First-principles data

Task: estimate the DFT-r2SCAN result for ordered ZnS0.25Te0.75 (C2/m, no. 12).
Answer: DOS within ~0.2 eV of EF 0.265 states/eV per atom

Task: estimate the r2SCAN+D3(BJ)-ATM result for Zr4Al5B3 (P-6m2).
Answer: E_form -0.4 eV per atom

Q: What does DFT-PBEsol give for Si5C3Ge2 (I-4m2, no. 119) (biaxial ε∥ = +1.6%, (001) plane)?
A: The (001) out-of-plane strain is -1.611 %.

Task: estimate the PBEsol+D3 result for Hg2GeSiAs4 (I-4, no. 82) (uniaxially strained by +2% along [001]).
Answer: strain-induced change in total energy 1.374 meV per atom and uniaxial stress (tension positive) 0.971 GPa

Task: estimate the MACE-MPA-0 (machine-learned potential) result for MgGeZn2S2O2 (Pmm2, no. 25).
Answer: E_form -1.2 eV per atom

Task: estimate the DFT-r2SCAN result for ScCuSe2 (Pnma, no. 62).
Answer: average volume per atom 21 Å³/atom

Task: estimate the rVV10 result for Pb2TiF8 (C2/m) (remark: doubtful).
Answer: direction-averaged hole mass mh (harmonic mean) 1.242 m₀

Task: estimate the DFT-PBEsol result for MgAg2Cu (I4/mmm, no. 139) (biaxial ε∥ = -1.2%, (110) plane).
Answer: frequency of the lowest Γ-point optical mode (negative values denote imaginary frequencies) 96.38 1/cm

Q: What does DD-r2SCANH give for BaSnHgO2Cl2 (Cm, no. 8)?
A: The theoretical bandgap energy is 4.2 eV.

Q: What does DFT-r2SCAN give for HfZr2Ru3Fe3Si3 (Imm2, no. 44)?
A: The direction-averaged hole mass mh (harmonic mean) is 0.272 m₀, the highest zone-center phonon frequency of the computed cell is 343.6 1/cm and the alloy formation enthalpy from the F-43m parent compounds ZrRuFeSi and HfRuFeSi is -0.073 meV per atom.

Task: estimate the DFT-PBEsol result for AuInAg2 (P4/mmm, no. 123) (in the unit cell of AuInSn2).
Answer: DOS within ~0.2 eV of EF 0.383 states/eV per atom

Q: What does DFT-r2SCAN give for Li5AgIn2Al4Se12 (I-4, no. 82)?
A: The direction-averaged hole mass mh (harmonic mean) is 3.637 m₀, the highest zone-center phonon frequency of the computed cell is 386.2 1/cm and the alloy formation enthalpy from the I-4 parent compounds Ag3InAl2Se6 and Li3InAl2Se6 is 0.455 meV per atom.

Task: estimate the DFT-PBEsol result for SiS2 (Pnnm, no. 58).
Answer: average volume per atom 17 Å³/atom
In experiments on SiS2 (I-42d), the volume is 21.34 Å³/atom (diffraction).

Task: estimate the DFT-r2SCAN result for Cr8N (Fm-3m, no. 225).
Answer: volumetric mass density 7.216 g/cm^3, mean distance to the closest neighbouring atom 2.040 Å, lattice parameter along the a axis 7.342 Å and average Cr-site bond length (first coordination sphere) 2.453 Å

Q: What does DFT-r2SCAN give for In3Al2N5 (I-4m2)?
A: The E_form is -0.6 eV per atom.

Task: estimate the HSE12 result for MoGe (Cmcm).
Answer: DOS within ~0.2 eV of EF 0.311 states/eV per atom and average electron speed at the Fermi level 4.597 10⁵ m/s